DFT results

rhombohedral As2 S1 Te2 (space group R-3m), start: r²SCAN by GW (G0W0@r²SCAN) -> theoretical band gap Eg 0.75 eV
BaMg2(PO4)2 (space group P21/c), no spin by r²SCAN0 -> theoretical band gap Eg 7.83 eV
monoclinic Cd1 Mg2 S3 (space group Cc) by HSE -> theoretical band gap Eg 3.64 eV
orthorhombic Ag2 Ge1 S3 (space group Cmc21) by HSE -> theoretical band gap Eg 1.70 eV; vs measured: band gap = 1.98 eV (optical absorption edge)
anhydrite II (CaSO4) by HSE -> theoretical band gap Eg 8.12 eV
Ba7NiTa16O48 (space group Cm) by B3LYP -> theoretical band gap Eg 4.03 eV
tetragonal Fe1 Sc2 (space group I4/mmm) by r²SCAN -> theoretical band gap Eg 0.00 eV
monoclinic Cu2 Se8 Tl2 Zr3 (space group C2/m) by HSE -> theoretical band gap Eg 1.14 eV
hexagonal B2 Gd3 Ni7 (space group P63/mmc) by r²SCAN -> theoretical band gap Eg 0.00 eV
rhombohedral In3 Sc1 Se6 (space group R3), start: r²SCAN by GW (G0W0@r²SCAN) -> theoretical band gap Eg 1.29 eV
Sr6P3N (space group R-3) by HSE -> theoretical band gap Eg 1.58 eV
orthorhombic Ag7 Cr8 Pb1 S32 Zr8 (space group Fmm2) by HSE -> theoretical band gap Eg 0.00 eV
Rb2SnI6 (space group Fm-3m) by r²SCAN -> theoretical band gap Eg 0.36 eV
cubic B12 Ca1 (space group Fm-3m) by r²SCAN+rVV10 -> theoretical band gap Eg 0.00 eV
tetragonal Ag3 Ga2 In1 Te6 (space group I-4) by HSE06+D3 -> theoretical band gap Eg 1.31 eV
monoclinic O4 Pd1 S1 (space group C2/c) by DD-r²SCANH with spin-orbit coupling -> theoretical band gap Eg 4.33 eV